Simulation summary

Formula	Symmetry	System	expt.	Method	Remark	Bulk modulus B0 [GPa]
strontium copper tellurate	Fm-3m	-	-	MACE-MPA-0 (machine-learned potential)	-	116
PbSi2N4	I-42d	-	-	GFN1-xTB (tight binding)	-	135
elemental silicon-I	-	-	bulk modulus = 99 GPa (experimental reference value)	GFN1-xTB (tight binding)	-	84
TiSn3S8	R-3m	-	-	PET-OMat-S (machine-learned potential)	-	38
Li4TaCo3O8	R-3m	-	-	MACE-MPA-0 (machine-learned potential)	-	117
InScO3	P3m1	-	-	MACE-MPA-0+D3(BJ) (machine-learned potential)	-	73
elemental sulfur	P3121	-	S (orthorhombic, Fddd): bulk modulus = 7.7 GPa	DFT-LDA	-	23
Nb3Te4	P63/m	-	bulk modulus = 70 GPa (synchrotron powder X-ray diffraction in a diamond anvil cell)	r2SCAN meta-GGA	-	61
Ruddlesden–Popper Ba3Sn2O7	-	-	-	MACE-MPA-0+D3(BJ) (machine-learned potential)	-	118
Cu2CoMnO4	I-4m2	-	-	PET-OMat-S (machine-learned potential)	doubtful: it relaxed to a cell whose proportions differ from the given one's by over 8%	123
Mg2CdZnS4	P3m1	on the lattice of Mg2CdZnSe4	-	DFT (PBEsol)	-	32
cubic diamond (carbon)	-	-	bulk modulus = 442 GPa (cubic, 298 K)	CHGNet 0.3.0 (machine-learned potential)	-	319
Ca2AsCl	P3m1	-	-	PET-MAD-S 1.6 (machine-learned potential)	-	36
L12 Pt3Al	-	-	-	PET-MAD-S 1.6 (machine-learned potential)	-	213
theophrastite (H2NiO2)	-	initial symmetry C2/m	bulk modulus = 88 GPa	r²SCAN+rVV10	-	78
Au5Sb	R32	-	-	PET-OMat-S (machine-learned potential)	-	115
InGaSb2	Ima2	-	-	PET-MAD-S 1.6 (machine-learned potential)	-	44
Zr2Nb3C2N3	Cm	-	-	PET-OMAD-S (machine-learned potential)	-	259
NaBiSn2O6	P4/mmm	-	-	SevenNet-0+D3(BJ) (machine-learned potential)	-	156
Sc2GeSiO7	Cm	-	-	rigid-ion Morse (force field)	-	161
VMoAs2	P-6m2	-	-	MACE-MPA-0 (machine-learned potential)	-	141
Al3PAs2	Imm2	-	-	PET-OMat-S (machine-learned potential)	-	72
CoIn2TiO6	P-6m2	-	-	PET-OMat-S (machine-learned potential)	-	144
GeHf5N8	Pm	-	-	DFT (PBE)	-	121